First-principles data

GGA-PBEsol run on tetragonal La₂Mn₂O₃S₂ [I4/mmm, tetragonal] (remark: not the ground state) finished: ΔHf = -2.15 eV per atom
HSE run on tetragonal CsRb₃Se₂ [P4̄m2, tetragonal] finished: ΔHf = -1.16 eV per atom
GGA-PBEsol run on triclinic BiBrCl₅InRb₂ [P1, triclinic] finished: ΔHf = -1.40 eV per atom
GGA-PBEsol run on tetragonal NbRuV [I4mm, tetragonal] finished: ΔHf = -0.20 eV per atom
GGA-PBEsol run on BaSrAlTaO6 [F-43m] finished: ΔHf = -3.17 eV per atom
MACE-MPA-0 (machine-learned potential) run on tetragonal AgAuCa₂ [P4/mmm, tetragonal] finished: ΔHf = -0.57 eV per atom
GGA-PBEsol run on tetragonal CdCu₂GeSe₄ finished: ΔHf = -0.32 eV per atom
SevenNet-l3i5 (machine-learned potential) run on monoclinic Cu₂MgS₂Se₂Sn [C2, monoclinic] finished: ΔHf = -0.56 eV per atom
PET-OMat-S (machine-learned potential) run on rhombohedral NiSi₂Y [R3̄m, rhombohedral] finished: ΔHf = -0.78 eV per atom
PBEsol+D3 run on CaAlSiO4F [C2/c] finished: ΔHf = -3.33 eV per atom; vs measured: formation enthalpy = -2728 kJ/mol (298.15 K, thermodynamic retrieval using the calorimetric entropy)
GGA-PBEsol run on tetragonal PtRh₂Ru [I4/mmm, tetragonal] finished: ΔHf = -0.01 eV per atom
PET-OMAD-S (machine-learned potential) run on cubic Al₆CuTi [Fm3̄m, cubic] finished: ΔHf = -0.22 eV per atom
r²SCAN run on monoclinic RaTe₂ [C2/c, monoclinic] finished: ΔHf = -1.34 eV per atom
rev-vdW-DF2 run on rhombohedral Al₂As₃Ga [R3, rhombohedral] (remark: doubtful: it includes the strain energy of another functional's geometry) finished: ΔHf = -0.42 eV per atom
DFT-LDA run on trigonal S₄Se₆Sn₃Ti₂ [P3m1, trigonal] (remark: doubtful: it includes the strain energy of another functional's geometry) finished: ΔHf = -0.68 eV per atom
WC run on RhIn2 [P4/mmm] finished: ΔHf = -0.28 eV per atom
TPSS run on monoclinic O₂RbSb [C2/c, monoclinic] (remark: doubtful: it includes the strain energy of another functional's geometry) finished: ΔHf = -1.56 eV per atom
r2SCAN+rVV10 run on SrCaO4 [C2] (remark: doubtful: it includes the strain energy of another functional's geometry) finished: ΔHf = -2.21 eV per atom
r²SCAN run on orthorhombic Ca₂GeMg₂Si [Pmc2₁, orthorhombic] finished: ΔHf = -0.58 eV per atom
GGA-PBEsol run on tetragonal CaSi₃Zn [I4mm, tetragonal] finished: ΔHf = -0.19 eV per atom
PET-OMAD-S (machine-learned potential) run on orthorhombic In₄IrLa₂Pd [Amm2, orthorhombic] finished: ΔHf = -0.67 eV per atom
r²SCAN run on Zn4SeTe3 [I-42m] finished: ΔHf = -0.62 eV per atom
r²SCAN run on orthorhombic GeIrMoSi [Cmmm, orthorhombic] finished: ΔHf = -0.16 eV per atom
r²SCAN run on rhombohedral Cd₂MgSe₄Zn [R3m, rhombohedral] finished: ΔHf = -0.94 eV per atom
HSE run on monoclinic AgRbSeTe₂ [C2/c, monoclinic] (remark: doubtful: it includes the strain energy of another functional's geometry) finished: ΔHf = -0.43 eV per atom
HSE run on rhombohedral AsCdLuS [R3m, rhombohedral] finished: ΔHf = -0.99 eV per atom
r²SCAN run on cubic AgAlMgNi [F4̄3m, cubic] finished: ΔHf = -0.21 eV per atom
r²SCAN run on tetragonal HfRh₆Ta [P4/mmm, tetragonal] finished: ΔHf = -0.72 eV per atom
WC run on tetragonal HfSbTi [I4/mmm, tetragonal] (remark: doubtful: it includes the strain energy of another functional's geometry) finished: ΔHf = -0.42 eV per atom
optB88-vdW run on tetragonal LaNPdSi [P4/nmm, tetragonal] finished: ΔHf = -1.22 eV per atom
GGA-PBEsol run on stannite CoCu₂S₄Sn (remark: not the ground state) finished: ΔHf = -0.34 eV per atom
GGA-PBEsol run on Zr2Cu2Si2AsP [P4mm] finished: ΔHf = -0.75 eV per atom